{"compound": "InTlBi2", "space_group": "P3m1, No. 156", "method": "DFT (PBEsol)", "volume [Å³ per atom]": 39.1}
{"compound": "Al2NP", "space_group": "P-6m2, No. 187", "system": "at 2 GPa", "method": "DFT-LDA", "volume [Å³ per atom]": 15.4}
{"compound": "TaNbO5", "space_group": "Pmn21, No. 31", "method": "DFT (PBEsol)", "volume [Å³ per atom]": 13.8}
{"compound": "CsBiF6", "space_group": "R-3, No. 148", "system": "+0.5% biaxial strain in the (0001) plane", "method": "DFT (PBE)", "volume [Å³ per atom]": 21.0, "measured": "unstrained CsBiF6 (R-3): volume = 18.78 Å³/atom (diffraction)"}
{"compound": "Zr4CN3", "space_group": "Cmmm, No. 65", "system": "+0.75% biaxial strain in the (001) plane", "method": "DFT (PBE)", "volume [Å³ per atom]": 12.5}
{"compound": "NbPCl", "space_group": "R3m", "method": "PBE+D3(BJ)", "volume [Å³ per atom]": 20.4}
{"compound": "Rb2Mg8YLuSb8", "space_group": "C2/m", "system": "+2% biaxial strain in the (001) plane", "method": "DFT (PBEsol)", "volume [Å³ per atom]": 29.7}
{"compound": "L10 PtPd", "space_group": "P4/mmm", "system": "-1.5% biaxial strain in the (001) plane", "method": "EAM (force field)", "volume [Å³ per atom]": 14.6}